Calculated properties

[r2SCAN] O4 S1 Zn1 [P-1, triclinic]: computed min. direct gap = 5.49 eV
[HSE06] In1 Na1 Se1 Te1 [P6_3/mmc, hexagonal]: computed min. direct gap = 1.01 eV
[HSEsol] RaCd2As2 [Pnma]: computed min. direct gap = 0.47 eV, computed fundamental gap including spin–orbit effects = 0.33 eV, density = 7.35 g/cm^3, energy above the lowest-energy combination of other phases = 6 meV/atom
[r²SCAN+D4] F7 Lu1 Te1 [P-1, triclinic]: computed min. direct gap = 5.84 eV
[HSE06] Na1 Rb2 Sb2 Sc1 [P-4m2, tetragonal]: computed min. direct gap = 2.06 eV
[HSE06] monoclinic LiVO3 [C2/c]: computed min. direct gap = 4.78 eV [observed: band gap = 3.1 eV (powder, 295 K, diffuse reflectance)]
[HSE06] Bi1 Cs1 F6 [R-3, rhombohedral]: computed min. direct gap = 5.53 eV
[r2SCAN] Ca3 Mn4 N7 [P1, triclinic]: computed min. direct gap = 0.24 eV
[r2SCAN] H1 Na1 O5 Si2 [P1, triclinic]: computed min. direct gap = 5.19 eV
[r²SCAN+U] ordered MnBr0.5Cl1.5 [P2_1, monoclinic]: computed min. direct gap = 3.90 eV
[HSE06] 2H-NaTaS2: computed min. direct gap = 1.89 eV
[HSE06] ordered Cs0.5Na2.5As [Immm, orthorhombic]: computed min. direct gap = 0.47 eV
[HSE06] La1 Na1 O4 [I-42d, tetragonal]: computed min. direct gap = 5.42 eV
[r²SCAN+rVV10] Sc1 Se3 Y1 [P2/m, monoclinic]: computed min. direct gap = 1.15 eV
[r2SCAN] Al2 O7 Ti2 [Cm, monoclinic]: computed min. direct gap = 3.22 eV
[PBE] O7 Th1 V2 [P6_3/mmc, hexagonal]: computed min. direct gap = 2.98 eV